With r2SCAN+rVV10, we obtain for GeS [P3m1] a G of 17.0 GPa, an E-modulus of 41.9 GPa, a Poisson's ratio of 0.23, a density of 3.66 g cm⁻³, a bulk modulus B of 19.1 GPa and an A^U of 3.6. When GeS (alpha-SnS type, Pnma) is measured, the bulk modulus is 40.7 GPa. When GeS (amorphous) is measured, the density is 3.31 g/cm³ (freshly precipitated powder).
With DFT-r2SCAN, we obtain for SrSnO3 [P21/c] a G of 62.4 GPa, an E-modulus of 160 GPa, a Poisson's ratio of 0.28, a density of 6.05 g cm⁻³, a bulk modulus B of 121 GPa and an A^U of 0.30. Measurements on SrSnO3 (perovskite, Pnma) find a density of 6.434 g/cm³ (from unit-cell volume).
With DFT-r2SCAN, we obtain for Sc3IrGa3Si2 [P-62m] a G of 78.9 GPa, an E-modulus of 194 GPa, a Poisson's ratio of 0.23, a density of 6.47 g cm⁻³, a bulk modulus B of 119 GPa and an A^U of 0.17.
With r2SCAN+U, we obtain for Dy2NiMnO6 [P21/c] a G of 93.8 GPa, an E-modulus of 243 GPa, a Poisson's ratio of 0.30, a density of 8.22 g cm⁻³, a bulk modulus B of 198 GPa and an A^U of 0.16.
With DFT-r2SCAN, we obtain for Ba2Zn5Al3 [P-4m2] a G of 24.6 GPa, an E-modulus of 63.6 GPa, a Poisson's ratio of 0.29, a density of 5.05 g cm⁻³, a bulk modulus B of 50.6 GPa and an A^U of 1.1.
Calculations on ZrTaV2Ge2 [P4mm] with DFT-r2SCAN yield a G of 69.9 GPa, an E-modulus of 184 GPa, a Poisson's ratio of 0.31, a density of 8.98 g cm⁻³, a bulk modulus B of 164 GPa and an A^U of 5.5.
Calculations on Mn2V2O7 [P21/c] with r2SCAN+U yield a G of 34.6 GPa, an E-modulus of 91.4 GPa, a Poisson's ratio of 0.32, a density of 3.85 g cm⁻³, a bulk modulus B of 81.9 GPa and an A^U of 0.35. Experiment gives Mn2V2O7 (thortveitite type, C2/m) a density of 3.79 g/cm³ (pycnometry).
Calculations on marcasite-type RuN2 with DFT-r2SCAN yield a G of 180 GPa, an E-modulus of 453 GPa, a Poisson's ratio of 0.26, a density of 7.96 g cm⁻³, a bulk modulus B of 305 GPa and an A^U of 1.2. In the lab, it shows a bulk modulus of 330 GPa (equation of state).
With r2SCAN+U, we obtain for TaWO4 [Cmmm] a G of 77.8 GPa, an E-modulus of 210 GPa, a Poisson's ratio of 0.35, a density of 9.88 g cm⁻³, a bulk modulus B of 232 GPa and an A^U of 6.0.
With DFT-r2SCAN, we obtain for Y3Ag2Zn9 [Immm] a G of 41.2 GPa, an E-modulus of 107 GPa, a Poisson's ratio of 0.29, a density of 7.09 g cm⁻³, a bulk modulus B of 86.7 GPa and an A^U of 0.36.
With r2SCAN+U, we obtain for MnSO4 [Pnma] a G of 35.0 GPa, an E-modulus of 90.0 GPa, a Poisson's ratio of 0.28, a density of 3.36 g cm⁻³, a bulk modulus B of 66.6 GPa and an A^U of 0.26. In the lab, MnSO4 (α, Cmcm) shows a density of 3.46 g/cm³ (X-ray density, from lattice constants).
With DFT-r2SCAN, we obtain for MnZn3 [P63/mmc] a G of 46.0 GPa, an E-modulus of 119 GPa, a Poisson's ratio of 0.29, a density of 7.46 g cm⁻³, a bulk modulus B of 93.4 GPa and an A^U of 0.20.
Calculations on Zr5TaN6 [C2/m] with DFT-r2SCAN yield a G of 151 GPa, an E-modulus of 383 GPa, a Poisson's ratio of 0.27, a density of 8.47 g cm⁻³, a bulk modulus B of 277 GPa and an A^U of 0.60.
Calculations on Ca2YPtO6 [P21/c] with DFT-r2SCAN yield a G of 63.0 GPa, an E-modulus of 166 GPa, a Poisson's ratio of 0.32, a density of 5.95 g cm⁻³, a bulk modulus B of 151 GPa and an A^U of 0.29.
Calculations on ZrTaCN [R3m] with DFT-r2SCAN yield a G of 179 GPa, an E-modulus of 444 GPa, a Poisson's ratio of 0.24, a density of 10.6 g cm⁻³, a bulk modulus B of 288 GPa and an A^U of 0.19.
With DFT-r2SCAN, we obtain for Ca3Cu3Zn [C2/m] a G of 19.5 GPa, an E-modulus of 51.3 GPa, a Poisson's ratio of 0.32, a density of 4.08 g cm⁻³, a bulk modulus B of 46.3 GPa and an A^U of 0.37.
Calculations on Ca2NiIr3 [R-3m] with DFT-r2SCAN yield a G of 67.3 GPa, an E-modulus of 177 GPa, a Poisson's ratio of 0.32, a density of 11.6 g cm⁻³, a bulk modulus B of 159 GPa and an A^U of 0.26.
With DFT-r2SCAN, we obtain for Ti2TaIr [Ama2] a G of 77.0 GPa, an E-modulus of 205 GPa, a Poisson's ratio of 0.33, a density of 12.2 g cm⁻³, a bulk modulus B of 205 GPa and an A^U of 0.38.
Calculations on Bi(HSeO3)(SeO3) [Cc] with r2SCAN+rVV10 yield a G of 18.7 GPa, an E-modulus of 45.5 GPa, a Poisson's ratio of 0.22, a density of 5.45 g cm⁻³, a bulk modulus B of 24.4 GPa and an A^U of 1.4.
Calculations on Ca4AlGe3 [Pmm2] with DFT-r2SCAN yield a G of 36.8 GPa, an E-modulus of 88.0 GPa, a Poisson's ratio of 0.20, a density of 3.30 g cm⁻³, a bulk modulus B of 48.3 GPa and an A^U of 0.10.
With DFT-r2SCAN, we obtain for DyOF [R-3m] a G of 73.0 GPa, an E-modulus of 189 GPa, a Poisson's ratio of 0.30, a density of 8.40 g cm⁻³, a bulk modulus B of 154 GPa and an A^U of 0.51. Experimentally, DyOF (phase not stated) has a density of 8.18 g/cm³.
With DFT-r2SCAN, we obtain for Zr2P3S [P4mm] a G of 76.1 GPa, an E-modulus of 192 GPa, a Poisson's ratio of 0.26, a density of 5.01 g cm⁻³, a bulk modulus B of 134 GPa and an A^U of 0.07.
With DFT-r2SCAN, we obtain for Ca6AgZn5 [Cmmm] a G of 24.2 GPa, an E-modulus of 59.7 GPa, a Poisson's ratio of 0.23, a density of 3.82 g cm⁻³, a bulk modulus B of 37.6 GPa and an A^U of 0.43.
With r2SCAN+rVV10, we obtain for Y2N [R-3m] a G of 31.3 GPa, an E-modulus of 83.4 GPa, a Poisson's ratio of 0.33, a density of 5.07 g cm⁻³, a bulk modulus B of 81.0 GPa and an A^U of 11.